Computed values

Compound, Space group, Case, Functional, Remark, Result, experiment
AlMoPt6, P4/mmm, -, PET-OMAD-S (machine-learned potential), without LO-TO splitting, maximum zone-center phonon frequency (no LO-TO splitting) 251 cm⁻¹, -
Ir2VTaO8, "Immm, #71", +1% biaxial strain in the (001) plane, PET-OMat-S (machine-learned potential), -, "total energy per atom referenced to zero strain 3.799 meV per atom; average in-plane normal stress (+ tensile, − compressive) 5.276 GPa", -
AlPdTe4, "C2/m, #12", -2.4% biaxial strain in the (001) plane, OFR2, -, N(E) within ~0.2 eV of EF 0.471 states/eV per atom, -
CaWO4, I41/a, -, r2SCAN, -, lattice parameter a 5.259 Å; c-axis lattice parameter 11.36 Å; theoretical density 6.088 g/cm3; ⟨dNN⟩ 1.906 Å, "a = 5.243, c = 11.376 Å (scheelite, single crystal, single-crystal X-ray diffraction), density = 6.062 g/cm³ (293 K)"
HfGe, "P6_3/mmc, #194", -, HISS+SOC, -, N(E) within ~0.2 eV of EF 0.056 states/eV per atom, -
ZnHgSe2, "Cm, #8", -, MN12-SX, -, calculated min. direct gap 0.830 eV, -
InAt3, C2/m, -, LDA, -, mh* (harmonic average over directions) 0.890 mₑ, -
Sn2InNi3, "P6/mmm, #191", "+3% biaxial strain in the (0001) plane, other dimensions held", PET-OMat-S (machine-learned potential), without LO-TO splitting, maximum zone-center phonon frequency (no LO-TO splitting) 225 cm⁻¹, -
Ta2WSiC4, P3m1, -, PBEsol, -, N(E) within ~0.2 eV of EF 0.488 states/eV per atom, -
AlSeCl, P-1, -, HISS, -, calculated E_gap 4.89 eV, -
PtMg2Si, "P6_3/mmc, #194", -, HISS, -, volume per atom 16.7 Å3/atom, volume = 16.73 Å³/atom (diffraction)
KCsTe, "R-3m, #166", -, r2SCAN, -, average electron effective mass 0.33 mₑ, -
CaSrSF2, "I4mm, #107", 1 + 1 superlattice, PBEsol, -, average electron effective mass 0.71 mₑ, -
stannite CdCu2GeSe4, -, -3.6% biaxial strain in the (001) plane, PBEsol, -, "total energy per atom referenced to zero strain 13.68 meV per atom; average in-plane normal stress (+ tensile, − compressive) -2.770 GPa", -
Al4GeO8, "C2/m, #12", "+2% uniaxial strain along [100], other dimensions held", PBEsol, -, calculated E_gap 3.75 eV, -
KRb3I4, "Cmmm, #65", -, r2SCAN+D4, -, εs 4.8, -